| formula | symmetry | system | method | remark | result | expt. |
|---|---|---|---|---|---|---|
| CCdTS | I-42m | cell parameters taken from Cu2CdSnSe4 | PET-OMat-S+D3(BJ) (machine-learned potential) | - | softest optical mode frequency at q = 0 (negative if unstable) 49.09 cm⁻¹ | - |
| Ti3NbSi4 | Pmmm | - | PBEsol | - | bulk modulus K 149 GPa | - |
| zirconium mononitride | P63/mmc | uniaxial strain ε = -0.5% along [0001] | r2SCAN | - | V/N 12.0 Å³ per atom | unstrained ZrN (Fm-3m): volume 11.99 Å³/atom (diffraction) |
| B3NPAs | P3m1 | - | LDA | doubtful: it includes the strain energy of another functional's geometry | E_form -0.13 eV atom⁻¹ | - |
| NaBiO3 | C2/m | - | PBEsol | - | conduction-band effective mass 0.37 m_0 | - |
| Bi2AlGa | P-4m2 | - | PBE | - | softest optical mode frequency at q = 0 (negative if unstable) 34.68 cm⁻¹ | - |
| MoW | Ama2 | biaxially strained by +3.6% in the (010) plane | PBEsol | - | longest Mo–X distance (X = first-shell neighbor) 3.183 Å; perpendicular strain ε⊥ along the (010) normal -3.180 % | - |
| HgCd2BeS4 | Pm | - | PET-OMAD-S (machine-learned potential) | - | bulk modulus K 64 GPa | - |
| YTaO4 | P-4m2 | - | r2SCAN | - | computed energy gap 2.83 eV | YTaO4 (phase not stated): optical gap 5.0 eV (luminescence excitation spectrum) |
| BaPbHfZrO6 | Pmmm | -1% uniaxial strain along [010] | HSE06@PBE | - | computed energy gap 4.61 eV | - |
| K3CsCl4 | Pm-3m | biaxially strained by -1.6% in the (001) plane | CHGNet 0.3.0 (machine-learned potential) | - | softest optical mode frequency at q = 0 (negative if unstable) 24.88 cm⁻¹ | - |
| ZnAu2SiS4 | I-42m | - | HSE06@PBE | - | computed direct band gap 1.289 eV | - |
| ilmenite-type manganese metastannate | - | biaxially strained by +3% in the (0001) plane | HSE06 | - | largest single-site spin moment (m_max) 4.582 μB | - |
| Ta2I | C2/m | - | r2SCAN | - | avg. NN distance at the I site (12 neighbors) 3.189 Å | - |
| MnCdSe2 | Cm | - | PBEsol | doubtful | hole conductivity effective mass (directional harmonic mean) 0.979 m_0 | - |
| vanadium dioxide(R) | - | uniaxial strain ε = -3.6% along [001] | PBE | - | average DOS within approximately ±0.2 eV of the Fermi level 0.531 states/eV per atom; degree of spin polarisation around EF 74.10 %; largest single-site spin moment (m_max) 0.982 μB; strain energy 15.59 meV atom⁻¹; stress along the uniaxial loading direction (positive for tension) -13.10 GPa | - |
| SnSi4 | R-3m | biaxially strained by -1.2% in the (10-10) plane | GFN1-xTB (tight binding) | - | V/N 23.3 Å³ per atom | - |
| In6PAs4Sb | P3m1 | uniaxial strain ε = +1.2% along [0001] | PBE | - | V/N 30.3 Å³ per atom | - |
| magnesium metaphosphate | P42/mnm | - | MACE-MPA-0 (machine-learned potential) | - | softest optical mode frequency at q = 0 (negative if unstable) 156.8 cm⁻¹ | - |
| Mn2CuAuAs2 | P-4m2 | - | RPBE | - | average DOS within approximately ±0.2 eV of the Fermi level 0.416 states/eV per atom; degree of spin polarisation around EF 4.34 %; largest single-site spin moment (m_max) 3.693 μB | - |
| TlO4I | F-43m | - | SevenNet-l3i5 (machine-learned potential) | - | E_form -0.26 eV atom⁻¹ | - |
| Zn4Hg4S5Se3 | Cm | uniaxial strain ε = +1% along [100] | Stillinger-Weber (force field) | - | strain energy 0.514 meV atom⁻¹; stress along the uniaxial loading direction (positive for tension) 0.697 GPa | - |
| GaInAl2Se6 | R3 | - | LDA | - | V/N 21.3 Å³ per atom | - |
| Al3Ru | P-6m2 | - | PBEsol | - | average DOS within approximately ±0.2 eV of the Fermi level 0.582 states/eV per atom | - |